{"compound": "GaPtZr", "space_group": "P63/mmc, no. 194", "method": "LDA", "atomic volume [Å³ per atom]": 16.4}
{"compound": "magnesium metavanadate", "space_group": "C2/m, no. 12", "system": "(001) plane strained biaxially by -0.8%", "method": "r²SCAN", "remark": "doubtful: this method may have relaxed the cell to another structure than the given one", "atomic volume [Å³ per atom]": 12.9, "lab value": "unstrained MgV2O6 (C2/m): volume = 11.28 Å³/atom (diffraction)"}
{"compound": "KPS3", "space_group": "Immm, no. 71", "method": "SevenNet-l3i5 (machine-learned potential)", "atomic volume [Å³ per atom]": 28.4}
{"compound": "CoGeZr", "space_group": "P4/nmm, no. 129", "method": "r²SCAN+rVV10", "atomic volume [Å³ per atom]": 15.5}
{"compound": "CuF2O2Pb2", "space_group": "I4/mmm, no. 139", "method": "GGA-PBEsol", "atomic volume [Å³ per atom]": 14.4}
{"compound": "wurtzite MgSe", "space_group": "P63mc", "system": "+1.2% biaxial strain in the (10-10) plane", "method": "GGA-PBEsol", "atomic volume [Å³ per atom]": 26.4}
{"compound": "Na4Be4AsP3", "space_group": "I4mm", "system": "at 3 GPa", "method": "r²SCAN+D4", "atomic volume [Å³ per atom]": 15.2}
{"compound": "La2AgCd3", "space_group": "P-6m2", "system": "at 1.5 GPa", "method": "SCAN", "atomic volume [Å³ per atom]": 25.1}
{"compound": "Al5PSb4", "space_group": "Imm2", "method": "GGA-PBEsol", "atomic volume [Å³ per atom]": 27.2}
{"compound": "GeHf", "space_group": "P63/mmc, no. 194", "method": "rSCAN", "atomic volume [Å³ per atom]": 19.6}
{"compound": "BaSiF6", "space_group": "Fm-3m", "system": "+4.5% biaxial strain in the (001) plane", "method": "r²SCAN", "atomic volume [Å³ per atom]": 21.3, "lab value": "unstrained BaSiF6 (R-3m): volume = 13.08 Å³/atom (diffraction)"}
{"compound": "Cd2Hg2SeTe3", "space_group": "Amm2, no. 38", "method": "r²SCAN", "atomic volume [Å³ per atom]": 33.8}
{"compound": "vacancy-ordered double perovskite Rb2TeBr6", "space_group": "Fm-3m", "method": "PET-MAD-S 1.6+D3(BJ) (machine-learned potential)", "atomic volume [Å³ per atom]": 34.3}
{"compound": "CuIn4Ni", "space_group": "P4/mmm, no. 123", "system": "under 1.5 GPa pressure", "method": "GGA-PBEsol", "atomic volume [Å³ per atom]": 19.4}
{"compound": "GaRuSr2", "space_group": "R3m, no. 160", "method": "GGA-PBEsol", "atomic volume [Å³ per atom]": 31.7}
{"compound": "Re2NiSn3", "space_group": "Cmmm", "method": "HSE03", "atomic volume [Å³ per atom]": 19.2}
{"compound": "InSi", "space_group": "Cmcm", "method": "GGA-PBEsol", "atomic volume [Å³ per atom]": 21.0}
{"compound": "MgO", "space_group": "Pm-3m", "method": "r²SCAN", "atomic volume [Å³ per atom]": 9.0, "lab value": "MgO (Fm-3m): volume = 9.31 Å³/atom (296 K, diffraction)"}
{"compound": "Pb5SnTe6", "space_group": "C2/m, no. 12", "system": "(100) plane strained biaxially by +0.75%", "method": "N12", "atomic volume [Å³ per atom]": 34.0}
{"compound": "Au5Si", "space_group": "P-62m", "method": "r²SCAN", "atomic volume [Å³ per atom]": 17.1}
{"compound": "Pd2TaV2", "space_group": "Fmmm, no. 69", "method": "r²SCAN+SOC", "atomic volume [Å³ per atom]": 14.9}
{"compound": "ordered Cd0.2Hg0.8Te", "space_group": "R3m, no. 160", "method": "PET-MAD-S 1.6 (machine-learned potential)", "atomic volume [Å³ per atom]": 35.5}
{"compound": "Cu4K2Na2Se3Te", "space_group": "Cm, no. 8", "method": "r²SCAN", "atomic volume [Å³ per atom]": 23.0}
{"compound": "InTaV", "space_group": "Imma, no. 74", "method": "r²SCAN+SOC", "atomic volume [Å³ per atom]": 17.3}